hexagonal CrPTi in P$\bar{6}$2m, biaxial ε$_∥$ = +2.4%, (0001) plane | HSE06 | cell volume per atom: 13 Å³/atom; vs experiment: unstrained CrPTi (P-62m): volume = 12.96 Å³/atom (diffraction)
hexagonal lanthanum oxysulfide, -3% [1$\bar{1}$00] uniaxial strain | r2SCAN | average lateral strain: 0.979 %
HfMo2Se4Te2 in Cm | HSE06 (remark: doubtful: it includes the strain energy of another functional's geometry) | ΔE$_f$: -0.7 eV/atom
hexagonal CIn$_2$Sn in P6$_3$/mmc | LDA | ΔE$_f$: 0.6 eV/atom